DFT results

Within optB88-vdW, Ti3Se4Te2 in P3m1 is found to have a ΔHf of -1.02 eV atom⁻¹.
Within PET-OMat-S (machine-learned potential), Y3Au2In in P4/mmm (-2% biaxial strain in the (100) plane) is found to have a lowest q = 0 optical phonon frequency ν_opt (minus sign if imaginary) of 45.62 1/cm.
Within BEEF-vdW, HfZrN₂O in I4mm (+1.5% uniaxial strain parallel to [110]) is found to have a strain energy of 2.654 meV per atom and a uniaxial stress (tension positive) of 3.329 GPa.
Within DFT-PBEsol, AgZn₂ in P3̄m1 (in the unit cell of PtZn₂) (remark: without LO-TO splitting) is found to have a top zone-centre optical mode of 220 1/cm.
CaLaIr in I4mm was studied in rMS-RPBEl, where its ΔHf equals -0.33 eV atom⁻¹.
Within DFT (LDA), Sc₃Sn in P6₃/mmc is found to have a DOS near EF (about ±0.2 eV) of 1.867 states/eV per atom.
Ag₃In₂GaS₆ in C2/m was studied in DFT-PBEsol (remark: doubtful: it relaxed to a cell whose proportions differ from the given one's by over 8%), where its electron band mass equals 0.17 m0.
Ti2VSn in P4/mmm was studied in DFT-PBEsol, where its ΔHf equals -0.27 eV atom⁻¹.
TiSi₄C₅ in P3m1 was studied in optB88-vdW, where its electron band mass equals 1.00 m0.
Within r2SCAN+D3(BJ)-ATM, KAsF₄ in C2 (-0.75% (001) biaxial strain) is found to have a static dielectric constant of 6.0.
SrBi₂TiO₆ in R3 (at 4 GPa) was studied in evGW@r2SCAN, where its calculated minimum direct band gap equals 4.261 eV.
Within hybrid DFT (HSE06), SrAlF6 in Fm-3m is found to have a lowest q = 0 optical phonon frequency ν_opt (minus sign if imaginary) of 38.05 1/cm.
ScMgAu2 in P4/mmm was studied in DFT (LDA), where its ΔHf equals -0.76 eV atom⁻¹.
Na₂LaBiS₄ in P2/m (+1% uniaxial strain parallel to [100]) was studied in hybrid DFT (HSE06), where its calculated band gap Eg equals 2.59 eV.
Within DFT-PBEsol, delta-AuSn in P6₃/mmc is found to have a V/N of 22.5 Å³ per atom. Experiment gives it a volume of 22.35 Å³/atom (diffraction).
iron palladium (FePd) in I4₁/amd was studied in PET-OMat-S (machine-learned potential), where its lowest q = 0 optical phonon frequency ν_opt (minus sign if imaginary) equals 152.0 1/cm.
Within optB88-vdW, Y₄AsBiSb₂ in Cmmm (-3.6% (001) biaxial strain) is found to have a V/N of 27.8 Å³ per atom.
LaH₂I in R3̄m was studied in HSE06+D3(BJ), where its bulk modulus equals 39 GPa.
CdPbSSe in R3m was studied in r2SCAN+SOC, where its V/N equals 31.6 Å³ per atom.
B₃As₂Sb in Imm2 (+3% axial strain along [010] at fixed cross-section) was studied in hybrid DFT (HSE06), where its calculated minimum direct band gap equals 1.823 eV.
Within PET-OMat-S (machine-learned potential), rock-salt chromium monocarbide (-1.6% (110) biaxial strain) is found to have a strain energy of 7.730 meV per atom and a mean in-plane stress σ∥ (positive = tensile) of -9.357 GPa.
Within DFT-PBEsol, Rb2Ca2AsSb in P4mm (remark: without LO-TO splitting) is found to have a top zone-centre optical mode of 208 1/cm.
ordered Mg₀.₅Hg₀.₅Te in P4̄m2 (in the unit cell of CdHgTe₂) was studied in SOGGA11-X, where its calculated minimum direct band gap equals 2.977 eV.
cristobalite-type boron arsenate in I4̄ (+1.2% (110) biaxial strain) was studied in DFT (LDA), where its V/N equals 10.9 Å³ per atom. In experiments on unstrained BAsO4 (I-4), the volume is 11.26 Å³/atom (diffraction).
Within r2SCAN+rVV10, ordered Cd₀.₇₅Mg₀.₂₅Se in R3m is found to have a V/N of 27.8 Å³ per atom.
WPt₃In₂ in P4/mmm was studied in SCAN+rVV10, where its DOS near EF (about ±0.2 eV) equals 0.509 states/eV per atom.
Within DFT-PBEsol, ordered AlP₀.₅As₀.₂₅Sb₀.₂₅ in Amm2 (-0.75% (001) biaxial strain) is found to have a strain energy of 0.920 meV per atom and a mean in-plane stress σ∥ (positive = tensile) of -0.825 GPa.
Within DFT-PBEsol, Hf₃CN₂ in Immm is found to have a V/N of 11.7 Å³ per atom.
BaAuMg₂Si in I4mm (in the unit cell of BaAuIn₂Si) was studied in WC, where its DOS near EF (about ±0.2 eV) equals 0.412 states/eV per atom.
Within DFT-PBEsol, K₂ThSnSe₂S₂ in P2/m is found to have a polycrystalline shear wave velocity of 2.132 km/s and a Debye temperature from elastic constants of 229.7 K.
Within DFT (r2SCAN), RbScPH in P6₃mc is found to have a hole effective mass mh* harmonically averaged over directions of 1.950 m0.
Within DFT-PBEsol, Ga2NP in R3m (+1.5% biaxial strain in the (0001) plane) is found to have a lowest q = 0 optical phonon frequency ν_opt (minus sign if imaginary) of 66.01 1/cm.